Calculated properties

At the r2SCAN level, calcium boride in Pm-3m (no spin) shows a bulk modulus of 155 GPa. In the lab, CaB6 (Pm-3m) shows a bulk modulus of 170 GPa (powder, synchrotron XRD in a diamond anvil cell at room temperature). According to PBE, UIrGe3 in I4mm has a heat of formation of -0.29 eV/atom. According to r2SCAN+rVV10, Cs2TiS5 in P21 has a crystallographic density D_x of 3.18 g cm⁻³ and a cohesive energy E_c of 3.90 eV/atom. At the PBE level, UOs2Si2 in I4/mmm shows a heat of formation of -0.52 eV/atom. At the r2SCANh level, NaBi3O4Br2 in Amm2 shows a calculated min. direct gap of 3.92 eV, a crystallographic density D_x of 7.44 g cm⁻³ and a ΔE vs. competing phases of -28 meV per atom. According to r2SCAN+U, hexagonal perovskite rubidium cobalt trichloride in P63/mmc has a net spin moment of 0.00 Bohr magnetons per atom. According to HSE06, ordered BeSe0.6S0.4 in Cmc21 has a net spin moment of 0.00 Bohr magnetons per atom. At the r2SCAN level, LaRu2Ga3 in P6/mmm shows a mean atomic volume of 17.9 Å³/atom. At the PBE level, InCr5Te8 in C2/m shows a maximum local magnetic moment of 2.96 Bohr magnetons, a saturation magnetisation μ_0M_s of 0.10 T, a magnitude of the spin polarisation P at the Fermi energy of 74 % and an energy of the lowest non-ferromagnetic order relative to the ferromagnetic state of -3 meV per magnetic atom. At the PBEsol level, Lu2Se3 in Fddd shows a heat of formation of -1.81 eV/atom. According to r2SCAN+U, Mn3O5(OH) in Pmn21 has a current spin polarization along the optimal direction of 0.0 %, a max. AM spin splitting of 0.00 eV, an average altermagnetic (AM) splitting of opposite-spin bands of 0.000 eV and a stabilization energy of the best altermagnetic state over the best non-altermagnetic state of -83.5 meV per magnetic atom. According to r2SCAN, TaNbReB in Amm2 has a heat of formation of -0.64 eV/atom. At the r2SCAN level, Fe3PdN in Pm-3m shows a heat of formation of -0.15 eV/atom. At the r2SCAN+rVV10 level, FrCsPdBr4 in C2/m shows a crystallographic density D_x of 5.09 g cm⁻³ and a ΔE vs. competing phases of -1 meV per atom. According to r2SCAN, LiBaAsP6 in P21/m (gap: HSE06, wavelength: 589, thickness: 500) has a calculated Kane energy parameter of the lowest vertical band-to-band transition of 0.00 eV. At the r2SCAN+rVV10 level, (AsCl3)(AsF3) in Pmn21 shows a net spin moment of 0.00 Bohr magnetons per atom.